Calculated properties

[LAK] face-centered cubic palladium: mean density of states in a window of roughly ±0.4 eV centred on E_F = 1.759 states/eV per atom
[GGA-PBE] MgSrO2 in Pnma: computed min. direct gap = 3.521 eV
[MEAM (force field)] (110)-oriented Cu2Co surface in Fm-3m, 5.9 Å thick film: surface formation energy = 0.9 J m⁻²
[PET-MAD-S 1.6 (machine-learned potential)] AgMg in R-3m: E_form = -0.1 eV per atom [expt.: AgMg (Pm-3m): formation enthalpy -36.9 kJ/mol, or -0.191 eV per atom (at 273 K, by solution calorimetry)]
[GGA-PBEsol] Na2FBr in R-3m, neutral sodium interstitial, 52-atom supercell: maximum change in position of a host atom = 1.675 Å
[r2SCAN+D3(BJ)-ATM] (11-20)-oriented GaInS3 surface in R3c, 6.4 Å thick film: computed min. direct gap = 1.605 eV [expt.: bulk GaInS3 (P61): band gap 2.73 eV (imaging spectroscopic ellipsometry)]
[GGA-PBEsol] CaPd5 in P6/mmm, Au substituting for Pd (8-fold site), 1 in 30: substitution energy E_sub = -0.2 eV
[GGA-PBE] 2H-tungsten telluride, isolated sheet, layer count 1 (remark: doubtful: it includes the strain energy of another functional's geometry): E_form = 0.0 eV per atom
[GGA-PBEsol] Ti2N2O in Cmc21: bulk modulus K = 102 GPa
[DFT-LDA] BiSb3Se4Te2 in Pm, isolated sheet, layer count 1: computed min. direct gap = 1.093 eV
[PW91] (11-20)-oriented α-germanium monotelluride surface in R3m, 10.4 Å thick film: electron affinity (EA) = 4.2 eV [expt.: GeTe (R3m): electron affinity 4.2 eV (2e+20 carriers per cm³, from Al-Al2O3-GeTe junction, tunnelling)]
[SevenNet-0 (machine-learned potential)] IrPd2NiGe2 in P21/m: atomic volume = 15 Å^3/atom
[GGA-PBEsol] MoTiBa2O6 in P4/mmm, neutral titanium-on-barium antisite defect, 30-atom supercell: mean density of states in a window of roughly ±0.4 eV centred on E_F = 0.394 states/eV per atom
[DFT-LDA] (100)-oriented MnCaSi surface in P4/nmm, 3.9 Å thick film: work function φ = 3.0 eV
[GGA-PBEsol] MnFeCo2 in P4/mmm: unit-cell parameter a = 3.993 Å, c-axis lattice parameter = 2.814 Å, D_calc = 8.464 g/cc, average nearest-neighbor distance ⟨d_NN⟩ = 2.442 Å, mean interatomic distance between iron and its 8 nearest neighbouring atoms = 2.442 Å, mean interatomic distance between cobalt and its 8 nearest neighbouring atoms = 2.442 Å
[MACE-MPA-0+D3(BJ) (machine-learned potential)] In2GaSe2S in Cm: E_form = -0.5 eV per atom
[r2SCAN+D3(BJ)] ordered Zn0.75Cd0.25Cl2 in R-3m, neutral cadmium-on-zinc antisite defect, 24-atom supercell, referenced to the pure elements: formation energy = 0.0 eV
[GGA-PBE] CaZn2As2 in P-3m1, (11-20) surface, 8.4 Å film: average nearest-neighbor distance ⟨d_NN⟩ = 2.593 Å, film thickness t from the outermost nuclear positions = 6.616 Å, minimum interatomic distance = 2.482 Å
[PBE+D4] antifluorite Rb2S in Fm-3m, (111) surface, 4.5 Å film: electron affinity (EA) = 1.2 eV
[r2SCAN meta-GGA] Nb2C in Pnma, P substituting for C, 1 in 8: substitution energy E_sub = 1.0 eV
[PBE+D3(BJ)] Al4Se3S in P3m1, Zn substituting for Al (site 2 of 4), 1 in 16 (remark: doubtful): substitution energy E_sub = 1.0 eV
[r2SCAN meta-GGA] In3GaAlP5 in R3m: average electron effective mass = 0.13 m_e
[GGA-PBEsol] As4SeS5, sheet: average electron effective mass = 0.80 m_e
[GGA-PBEsol] Ta3TiC4 in P4/mmm, neutral Ta vacancy (site 2 of 2), 32-atom cell: mean density of states in a window of roughly ±0.4 eV centred on E_F = 0.283 states/eV per atom
[GGA-PBEsol] ZnMgCd2S3Te in Pm: D_calc = 4.486 g/cc, average nearest-neighbor distance ⟨d_NN⟩ = 2.439 Å, unit-cell parameter a = 6.710 Å, unit-cell edge length b = 4.164 Å, c-axis lattice parameter = 7.133 Å, angle β between the conventional lattice vectors a and c = 90.76 degrees
[HSE06@PBE] zinc(II) oxide, (10-10) slab, t ≈ 11 Å, outermost Zn atoms replaced with Cd: computed min. direct gap = 1.984 eV
[optB88-vdW] Pt2GeSi in Pmma, (100) surface, 7.4 Å film: mean density of states in a window of roughly ±0.2 eV centred on E_F = 0.270 states/eV per atom
[rSCAN] chalcopyrite SnMgAs2: computed min. direct gap = 0.935 eV
[PET-OMat-S (machine-learned potential)] YbSi in Cmcm: E_form = -0.8 eV per atom [expt.: formation enthalpy -102.2 kJ/mol (298 K, Knudsen effusion mass spectrometry and weight loss)]
[DFT-LDA] dhcp aluminum in P63/mmc, neutral vacancy (site 2 of 2), 48-atom supercell (remark: doubtful): mean density of states in a window of roughly ±0.4 eV centred on E_F = 0.433 states/eV per atom
[DFT-LDA] AlGa2In3N6 in P3m1: computed energy gap = 0.3 eV
[PBE0] FeAs2 in Pnnm, (100) surface, 7.9 Å film: computed min. direct gap = 0.418 eV